Computed values

r2SCAN gives YSbO₄ [I4₁/amd, no. 141] an average volume per atom of 14.7 Å3/atom.
LDA gives MgTe [P-3m1] an average volume per atom of 31.3 Å3/atom. Measurements on MgTe (P63mc) find a volume of 32.42 Å³/atom (diffraction).
r²SCAN+SOC gives Hg₅Se₃Te₂ [R3m, no. 160] an average volume per atom of 31.6 Å3/atom.
PBEsol gives Eu₂PdCuP₂ [P6̄m2, no. 187] (remark: without LO-TO splitting) a highest optical phonon frequency at Γ of 336 cm^-1.